{"formula": "tetragonal SrTe3O8", "sg": "P4_2/m", "xc": "DFT-r2SCAN", "dE_g/dP [meV/GPa]": 44.4, "theoretical volume deformation potential of the band gap aV [eV]": -4.16, "theoretical change in the smallest direct energy gap per unit volumetric strain [eV]": -4.41, "K [GPa]": 93.5}
{"formula": "orthorhombic Al2GeO4F2", "sg": "Pnma", "xc": "DFT-r2SCAN", "dE_g/dP [meV/GPa]": 51.1, "theoretical volume deformation potential of the band gap aV [eV]": -7.39, "theoretical change in the smallest direct energy gap per unit volumetric strain [eV]": -7.39, "K [GPa]": 145}
{"formula": "triclinic C4H6N2O4", "sg": "P-1", "xc": "r2SCAN+rVV10", "dE_g/dP [meV/GPa]": -54.8, "theoretical volume deformation potential of the band gap aV [eV]": 0.99, "theoretical change in the smallest direct energy gap per unit volumetric strain [eV]": 0.89, "K [GPa]": 18.1}
{"formula": "monoclinic FeGeS", "sg": "P2_1/c", "xc": "DFT-r2SCAN", "dE_g/dP [meV/GPa]": 5.8, "theoretical volume deformation potential of the band gap aV [eV]": -0.81, "theoretical change in the smallest direct energy gap per unit volumetric strain [eV]": -0.63, "K [GPa]": 139}
{"formula": "γ-InSe", "sg": "R3m", "xc": "r2SCAN+rVV10", "dE_g/dP [meV/GPa]": -24.7, "theoretical volume deformation potential of the band gap aV [eV]": 0.63, "theoretical change in the smallest direct energy gap per unit volumetric strain [eV]": 0.63, "K [GPa]": 25.5, "measured": "bulk modulus = 35 GPa (3-layer polytype, ultrasonic measurement)"}
{"formula": "orthorhombic Mn2O3F", "sg": "Amm2", "xc": "r2SCAN+U", "dE_g/dP [meV/GPa]": -83.0, "theoretical volume deformation potential of the band gap aV [eV]": 9.45, "logarithmic volume derivative of the magnetic moment": 0.05, "K [GPa]": 114}
{"formula": "orthorhombic MgGeO3", "sg": "Pbca", "xc": "DFT-r2SCAN", "dE_g/dP [meV/GPa]": 33.7, "theoretical volume deformation potential of the band gap aV [eV]": -3.97, "theoretical change in the smallest direct energy gap per unit volumetric strain [eV]": -3.97, "K [GPa]": 118, "measured": "MgGeO3 (ilmenite, R-3): bulk modulus = 195 GPa"}
{"formula": "tetragonal Pb(AsF6)2", "sg": "P-4m2", "xc": "r2SCAN+rVV10", "dE_g/dP [meV/GPa]": -197, "theoretical volume deformation potential of the band gap aV [eV]": 3.33, "theoretical change in the smallest direct energy gap per unit volumetric strain [eV]": 1.14, "K [GPa]": 16.9}